Simulation summary

[r²SCAN+D4] Cd3Se4 (space group P-421m): incompressibility = 42 GPa
[r²SCAN+rVV10] LiOH (space group P4/nmm, no. 129): incompressibility = 26 GPa [experiment: bulk modulus = 11.4 GPa (neutron powder diffraction)]
[r²SCAN+U] terbium copper oxide TbCuO₃ (space group Pnma, no. 62): incompressibility = 188 GPa
[r²SCAN] Be₂GeS₄ (space group Pmn2₁, no. 31): incompressibility = 58 GPa